Calculated properties

[PBE0] InAl2N3 (P3m1), neutral fluorine in an interstitial position (F_i), 36-atom host supercell: calculated maximum gap around the Fermi energy = 2.575 eV, calculated energy gap between occupied and unoccupied states = 0.000 eV
[DFT (PBE)] HfZr3O8 (I-42m), neutral O vacancy (next to 2 Zr), 24-atom cell: calculated maximum gap around the Fermi energy = 2.544 eV, calculated energy gap between occupied and unoccupied states = 0.956 eV
[DFT (PBE)] InAl4As4Sb (Imm2), zinc dopant on an aluminum site (Zn_Al) (site 2 of 4), substituted fraction x = 1/12: calculated maximum gap around the Fermi energy = 0.884 eV, calculated energy gap between occupied and unoccupied states = 0.000 eV
[DFT (PBEsol)] rhombohedral KNbO3 (R3m), hafnium dopant on a niobium site (Hf_Nb), substituted fraction x = 1/7: calculated maximum gap around the Fermi energy = 2.072 eV, calculated energy gap between occupied and unoccupied states = 0.000 eV
[RPBE] Zn4Se3Te (P3m1): calculated maximum gap around the Fermi energy = 0.687 eV, calculated energy gap between occupied and unoccupied states = 0.687 eV
[HSEsol] BiSbTe3, manganese dopant on a bismuth site (Mn_Bi) in a sheet, substituted fraction x = 1/4: calculated maximum gap around the Fermi energy = 0.887 eV, calculated energy gap between occupied and unoccupied states = 0.059 eV, net spin magnetisation per cell = 4 Bohr magnetons, maximum site-projected spin moment = 4.197 Bohr magnetons
[DFT (PBEsol)] NaCl-type LiH: calculated maximum gap around the Fermi energy = 2.733 eV, calculated energy gap between occupied and unoccupied states = 2.733 eV
[DFT (PBEsol)] Sc2InAl3N6 (Amm2), neutral N vacancy (site 5 of 6), 24-atom cell: calculated maximum gap around the Fermi energy = 0.717 eV, calculated energy gap between occupied and unoccupied states = 0.000 eV
[vdW-DF-cx] Pb3ZrTi2O9 (P4mm): calculated maximum gap around the Fermi energy = 1.893 eV, calculated energy gap between occupied and unoccupied states = 1.893 eV
[vdW-DF] MnBi2Te4 (R-3m): calculated maximum gap around the Fermi energy = 0.460 eV, calculated energy gap between occupied and unoccupied states = 0.460 eV [lab value: band gap = 0.17 eV (single crystal, 30 K, infrared interband onset)]
[HSE06@PBE] Cd5S3Se2 (Cm): calculated maximum gap around the Fermi energy = 1.508 eV, calculated energy gap between occupied and unoccupied states = 1.508 eV
[DFT (PBEsol)] alpha-cristobalite GeO2 (P41212), aluminum dopant on a germanium site (Al_Ge), substituted fraction x = 1/8: calculated maximum gap around the Fermi energy = 3.429 eV, calculated energy gap between occupied and unoccupied states = 0.109 eV [lab value: undoped GeO2 (rutile, P42/mnm): band gap = 4.6 eV]
[SCAN] Bi2O2S (I4/mmm), phosphorus dopant on an oxygen site (P_O), substituted fraction x = 1/10: calculated maximum gap around the Fermi energy = 0.702 eV, calculated energy gap between occupied and unoccupied states = 0.000 eV
[DFT (r2SCAN)] Ga2AlP2As (P3m1), neutral antisite phosphorus on the arsenic sublattice (P_As), 24-atom host supercell: calculated maximum gap around the Fermi energy = 1.789 eV, calculated energy gap between occupied and unoccupied states = 1.789 eV
[DFT (PBE)] WMoSSe3 (P3m1), phosphorus dopant on a selenium site (P_Se) (site 3 of 3), doped at 1 in 12, biaxially strained by -2% in the (0001) plane: calculated maximum gap around the Fermi energy = 0.548 eV, calculated energy gap between occupied and unoccupied states = 0.000 eV
[hybrid DFT (HSE06)] W2S3Se (Pmm2): calculated maximum gap around the Fermi energy = 1.428 eV, calculated energy gap between occupied and unoccupied states = 1.428 eV